First-principles data

| Crystal | Symmetry | System | measured | Functional | Remark | Result |
|---|---|---|---|---|---|---|
| Ag$_2$Sb | #225 | - | - | HSEsol | - | density of states within about 0.2 eV of the Fermi level 0.329 states/eV per atom; mean Fermi velocity 10.78 10⁵ m/s |
| Lu$_2$S | #186 | - | - | DFT-LDA | - | density of states within about 0.2 eV of the Fermi level 0.679 states/eV per atom |
| AlAgSTe | #24 | - | - | MACE-MPA-0 (machine-learned potential) | - | energy of formation -0.53 eV/atom |
| NbTi$_2$Si$_2$ | #127 | - | - | HSE | - | volume 15.2 Å³/atom |
| Al3As2Sb | Imm2 | +1.5% biaxial strain in the (010) plane | - | PET-OMat-S (machine-learned potential) | - | mean lattice thermal conductivity at 300 K 33.57 W/(m K); mean lattice thermal conductivity at 300 K with a single isotope of each element 34.12 W/(m K) |
| ZnCd$_2$BeTe$_4$ | #160 | +1% (0001) biaxial strain | - | PET-OMAD-S (machine-learned potential) | - | lowest optical phonon at the zone centre (negative if imaginary) 27.91 cm⁻¹ |
| Mo$_2$WTa | #12 | - | - | AM05 | - | energy of formation -0.09 eV/atom |
| TlPtNb | #216 | - | - | GGA-PBEsol | - | hole mass (harmonic mean over directions) 0.189 m_e; shear modulus (Hill average) 54.57 GPa; Young's modulus (Hill average) 147.3 GPa; elastic constant C11 226.1 GPa; elastic constant C12 131.9 GPa |
| cobalt digermanide (CoGe$_2$) | #225 | - | - | GGA-PBEsol | doubtful | density of states within about 0.4 eV of the Fermi level 0.483 states/eV per atom |
| ordered MgSe$_{0.5}$Te$_{0.5}$ | #156 | - | - | revPBE0 | - | calculated smallest direct gap 3.347 eV |
| BeK$_2$Rb$_2$P$_2$ | #166 | - | - | PET-OMAD-S (machine-learned potential) | - | elastic constant C44 2.31 GPa; highest zone-centre vibration of the computed cell 859.2 cm⁻¹; Poisson's ratio (Hill average) 0.350; longitudinal speed of sound in a polycrystal 3.271 km/s; transverse speed of sound in a polycrystal 1.570 km/s; elastic Debye temperature 163.4 K |
| Ga$_2$Ag$_2$LaSr | #164 | - | - | SevenNet-l3i5 (machine-learned potential) | without LO-TO splitting | top optical phonon 135 cm-1 |
| CoPt2Al4 | R-3m | +2.4% biaxial strain in the (0001) plane, other dimensions held | - | AM05 | - | density of states within about 0.2 eV of the Fermi level 0.210 states/eV per atom; energy relative to the unstrained cell 19.90 meV/atom; mean in-plane stress, positive in tension 8.752 GPa |
| NaO | P63/mmc | at 4.5 GPa | NaO (P-62m) at ambient pressure: highest zone-centre phonon = 793 cm⁻¹ (powder, Raman spectroscopy) | r²SCAN | without LO-TO splitting | top optical phonon 802 cm-1 |
| Cu$_2$BaO$_2$ | #141 | +1.5% [100]/[001] shear strain | - | HSE | - | calculated smallest direct gap 2.605 eV; energy relative to the unstrained cell 0.255 meV/atom; shear stress 0.328 GPa |
| Al$_6$CuAg | #225 | - | - | EAM (force field) | without LO-TO splitting | top optical phonon 319 cm-1 |
| HgCaO$_2$ | #194 | - | - | r2SCAN+D3(BJ)-ATM | - | volume 17.1 Å³/atom |
| HfTiNb8 | Cmmm | - | - | PET-MAD-S 1.6 (machine-learned potential) | - | shear modulus (Hill average) 14.79 GPa; Young's modulus (Hill average) 42.50 GPa; highest zone-centre vibration of the computed cell 208.2 cm⁻¹; energy of mixing from TiNb4 and HfNb4 in the Fmmm structure -3.497 meV/atom; Poisson's ratio (Hill average) 0.437; longitudinal speed of sound in a polycrystal 3.891 km/s |
| MoTlOCl4 | C2 | -1.5% biaxial strain in the (100) plane | - | vdW-DF-C09 | - | volume 21.5 Å³/atom |
| Cs2LiInCl6 | P-3m1 | +0.75% uniaxial strain along [1-100] | - | TASK | - | calculated band gap 5.32 eV |
| Ga$_2$AuBaSi | #107 | - | - | PET-OMat-S (machine-learned potential) | - | energy of formation -0.50 eV/atom |
| Ta4W | R-3m | - | - | OFR2 | - | volume 17.3 Å³/atom |
| Ba$_3$AsCl$_3$ | #221 | - | - | DFT-LDA | - | energy of formation -2.16 eV/atom |
| Pt$_2$ZrS$_2$Se$_4$ | #12 | - | - | rVV10 | - | mean electron mass 0.73 m_e |
| Sn3PbSi | R3m | on the lattice of Sn3GeSi | - | SevenNet-l3i5 (machine-learned potential) | without LO-TO splitting | top optical phonon 329 cm-1 |
| In$_2$NaCl$_3$ | #71 | - | - | GGA-PBEsol | - | energy of formation -1.10 eV/atom |
| Mo$_2$ZrN$_3$ | #155 | - | - | WC | - | density of states within about 0.4 eV of the Fermi level 0.487 states/eV per atom |
| ZnLiRbF$_6$ | #149 | - | - | PET-MAD-S 1.6 (machine-learned potential) | - | energy of formation -2.18 eV/atom |
| 3R-CuScO$_2$ | - | - | volume = 12.75 Å³/atom (diffraction) | HSE | - | volume 12.8 Å³/atom |
| Sn2Si3C4Ge | R3m | at 1.5 GPa | - | PET-OMAD-S (machine-learned potential) | - | lowest optical phonon at the zone centre (negative if imaginary) 64.71 cm⁻¹ |
| Mg2CdO3 | P-3m1 | - | - | GGA-PBEsol | - | lowest optical phonon at the zone centre (negative if imaginary) 127.0 cm⁻¹; mean lattice thermal conductivity at 300 K 9.424 W/(m K); lattice thermal conductivity across the c axis at 300 K 10.54 W/(m K); mean lattice thermal conductivity at 300 K with a single isotope of each element 9.697 W/(m K) |
| In2Ga5AlP8 | P3m1 | - | - | r²SCAN | - | energy of formation -0.48 eV/atom |